Calculated properties

Formula & Space group & Method & Remark & Result & lab value \\
\hline
PbIr$_2$O$_6$ & P$\bar{3}$1m, no. 162 & r2SCAN & - & largest atomic magnetic moment 0.43 μB; magnetisation μ$_{0M}$ 0.19 T; magnitude of the spin polarisation P at the Fermi energy 67 %; E(lowest non-FM order) − E(FM) 5 meV per magnetic atom & - \\
Mn$_2$Ir$_3$Ga & P4/mmm, no. 123 & r2SCAN & - & largest atomic magnetic moment 3.73 μB; magnetisation μ$_{0M}$ 0.00 T; magnitude of the spin polarisation P at the Fermi energy 0.00 %; E(lowest non-FM order) − E(FM) -23 meV per magnetic atom & - \\
LiGdHg30Se8S24 & P1 & r²SCAN+rVV10 & the magnetic order is undecided & largest atomic magnetic moment 6.96 μB; magnetisation μ$_{0M}$ 0.05 T; E(lowest non-FM order) − E(FM) 0.0 meV per magnetic atom & - \\
KGdZn$_6$V$_{16}$O$_{48}$ & P1, no. 1 & r2SCAN & the magnetic order is undecided & largest atomic magnetic moment 6.84 μB; magnetisation μ$_{0M}$ 0.09 T; E(lowest non-FM order) − E(FM) 0.0 meV per magnetic atom & - \\
MnFeCo$_3$Si & P3m1, no. 156 & r2SCAN & - & largest atomic magnetic moment 3.22 μB; magnetisation μ$_{0M}$ 1.75 T; magnitude of the spin polarisation P at the Fermi energy 100 %; E(lowest non-FM order) − E(FM) 131 meV per magnetic atom & - \\
sodium peroxide & R$\bar{3}$m, no. 166 & r2SCAN & the magnetic order is undecided & largest atomic magnetic moment 0.98 μB; magnetisation μ$_{0M}$ 0.46 T; magnitude of the spin polarisation P at the Fermi energy 100 %; E(lowest non-FM order) − E(FM) 0.0 meV per magnetic atom & - \\
CaGdPt$_2$ & P4/mmm, no. 123 & r2SCAN & the magnetic order is undecided & largest atomic magnetic moment 7.04 μB; magnetisation μ$_{0M}$ 0.00 T; magnitude of the spin polarisation P at the Fermi energy 0.00 %; E(lowest non-FM order) − E(FM) -1 meV per magnetic atom & - \\
Nd2ThPt2 & C2/m & r2SCAN & 4f moments left out & largest atomic magnetic moment 0.13 μB; magnetisation μ$_{0M}$ 0.05 T; magnitude of the spin polarisation P at the Fermi energy 14 % & - \\
CrPt$_2$ & I4/mmm, no. 139 & r2SCAN & - & largest atomic magnetic moment 2.82 μB; magnetisation μ$_{0M}$ 0.00 T; magnitude of the spin polarisation P at the Fermi energy 0.00 %; E(lowest non-FM order) − E(FM) -382 meV per magnetic atom & - \\
Ag$_6$BiO$_8$(CO$_3$) & Cc, no. 9 & r²SCAN+rVV10 & - & largest atomic magnetic moment 0.09 μB; magnetisation μ$_{0M}$ 0.02 T; magnitude of the spin polarisation P at the Fermi energy 11 %; E(lowest non-FM order) − E(FM) 5 meV per magnetic atom & - \\
YCo2Al3Si2O12 & I41/acd & r²SCAN+U & - & largest atomic magnetic moment 2.69 μB; magnetisation μ$_{0M}$ 0.00 T; E(lowest non-FM order) − E(FM) -1 meV per magnetic atom & - \\
Ni$_2$AlSe$_4$ & P$\bar{3}$m1, no. 164 & r²SCAN+rVV10 & the magnetic order is undecided & largest atomic magnetic moment 1.20 μB; magnetisation μ$_{0M}$ 0.07 T; magnitude of the spin polarisation P at the Fermi energy 70 % & - \\
KRhSb & P4/nmm, no. 129 & r2SCAN & the magnetic order is undecided & largest atomic magnetic moment 0.02 μB; magnetisation μ$_{0M}$ 0.02 T; magnitude of the spin polarisation P at the Fermi energy 25 % & - \\
Ni$_3$Pt$_7$ & C2/m, no. 12 & r2SCAN & - & largest atomic magnetic moment 1.06 μB; magnetisation μ$_{0M}$ 0.40 T; magnitude of the spin polarisation P at the Fermi energy 30 %; E(lowest non-FM order) − E(FM) 27 meV per magnetic atom & - \\
KCoGa6 & P4/mmm & r²SCAN+rVV10 & - & largest atomic magnetic moment 1.35 μB; magnetisation μ$_{0M}$ 0.00 T; magnitude of the spin polarisation P at the Fermi energy 0.00 %; E(lowest non-FM order) − E(FM) -63 meV per magnetic atom & - \\
VGeSi & P4/nmm, no. 129 & r2SCAN & - & largest atomic magnetic moment 0.69 μB; magnetisation μ$_{0M}$ 0.00 T; magnitude of the spin polarisation P at the Fermi energy 0.00 %; E(lowest non-FM order) − E(FM) -8 meV per magnetic atom & - \\
KLa$_4$Pd$_{15}$ & P4/mmm, no. 123 & r2SCAN & the magnetic order is undecided & largest atomic magnetic moment 0.28 μB; magnetisation μ$_{0M}$ 0.02 T; magnitude of the spin polarisation P at the Fermi energy 28 %; E(lowest non-FM order) − E(FM) 0.0 meV per magnetic atom & - \\
Cu$_3$Ge$_2$Nb$_2$O$_{12}$ & C2/m, no. 12 & r²SCAN+U & - & largest atomic magnetic moment 0.70 μB; magnetisation μ$_{0M}$ 0.00 T; E(lowest non-FM order) − E(FM) -4 meV per magnetic atom & - \\
Li$_2$Zn$_{11}$Ni$_9$Al$_2$O$_{24}$ & P$\bar{3}$m1, no. 164 & r²SCAN+U & - & largest atomic magnetic moment 1.68 μB; magnetisation μ$_{0M}$ 0.00 T; E(lowest non-FM order) − E(FM) -7 meV per magnetic atom & - \\
La$_2$Mn$_2$Ni$_{15}$ & R$\bar{3}$m, no. 166 & r2SCAN & - & largest atomic magnetic moment 3.68 μB; magnetisation μ$_{0M}$ 0.69 T; magnitude of the spin polarisation P at the Fermi energy 58 %; E(lowest non-FM order) − E(FM) 9 meV per magnetic atom & - \\
MoHg$_7$P$_{12}$N & P6$_3$, no. 173 & r²SCAN+rVV10 & the magnetic order is undecided & largest atomic magnetic moment 1.85 μB; magnetisation μ$_{0M}$ 0.00 T; E(lowest non-FM order) − E(FM) -4 meV per magnetic atom & - \\
BeAlVO4 & P4122 & r2SCAN & - & largest atomic magnetic moment 1.48 μB; magnetisation μ$_{0M}$ 0.00 T; E(lowest non-FM order) − E(FM) -3 meV per magnetic atom & - \\
MnPdGe & Ima2, no. 46 & r2SCAN & - & largest atomic magnetic moment 3.95 μB; magnetisation μ$_{0M}$ 0.95 T; magnitude of the spin polarisation P at the Fermi energy 13 %; E(lowest non-FM order) − E(FM) 15 meV per magnetic atom & MnPdGe (P-62m): net moment = 1.17 μB/atom (at 6 K) \\
Cu2ReO5 & P-1 & r2SCAN & the magnetic order is undecided & largest atomic magnetic moment 0.43 μB; magnetisation μ$_{0M}$ 0.11 T; magnitude of the spin polarisation P at the Fermi energy 100 %; E(lowest non-FM order) − E(FM) 0.9 meV per magnetic atom & - \\
Ti$_2$InBi & P4/nmm, no. 129 & r2SCAN & - & largest atomic magnetic moment 1.10 μB; magnetisation μ$_{0M}$ 0.00 T; magnitude of the spin polarisation P at the Fermi energy 0.00 %; E(lowest non-FM order) − E(FM) -9 meV per magnetic atom & - \\
Ni$_{24}$OsSi$_7$ & Pm$\bar{3}$m, no. 221 & r2SCAN & - & largest atomic magnetic moment 0.84 μB; magnetisation μ$_{0M}$ 0.00 T; magnitude of the spin polarisation P at the Fermi energy 0.00 %; E(lowest non-FM order) − E(FM) -10 meV per magnetic atom & - \\
YScMg6 & Fm-3m & r2SCAN & - & largest atomic magnetic moment 0.55 μB; magnetisation μ$_{0M}$ 0.02 T; magnitude of the spin polarisation P at the Fermi energy 16 % & - \\
CrMo$_7$S$_{14}$ & R3, no. 146 & r²SCAN+rVV10 & - & largest atomic magnetic moment 3.49 μB; magnetisation μ$_{0M}$ 0.00 T; magnitude of the spin polarisation P at the Fermi energy 0.00 %; E(lowest non-FM order) − E(FM) -16 meV per magnetic atom & - \\
bismuth ferrite & Pcca, no. 54 & r²SCAN+U & - & largest atomic magnetic moment 3.76 μB; magnetisation μ$_{0M}$ 0.00 T; E(lowest non-FM order) − E(FM) -172 meV per magnetic atom & BiFeO3 (R3c): ordered moment = 3.8 μB (for Fe, approximate); BiFeO3 (rhombohedral R3c): saturation magnetisation = 0.0149 T (film, 298 K, weak ferromagnetism, maximum field 30 kOe, substrate contribution subtracted, magnetic hysteresis loop) \\
AlNbMoO6 & Cmmm & r²SCAN+rVV10 & - & largest atomic magnetic moment 0.44 μB; magnetisation μ$_{0M}$ 0.00 T; E(lowest non-FM order) − E(FM) -8 meV per magnetic atom & - \\
MoFe$_6$As$_4$ & I4mm, no. 107 & r2SCAN & - & largest atomic magnetic moment 2.64 μB; magnetisation μ$_{0M}$ 0.00 T; magnitude of the spin polarisation P at the Fermi energy 0.00 %; E(lowest non-FM order) − E(FM) -57 meV per magnetic atom & - \\
MnSi$_2$O$_6$ & C2/c, no. 15 & r2SCAN & - & largest atomic magnetic moment 2.38 μB; magnetisation μ$_{0M}$ 0.00 T; E(lowest non-FM order) − E(FM) -5 meV per magnetic atom & - \\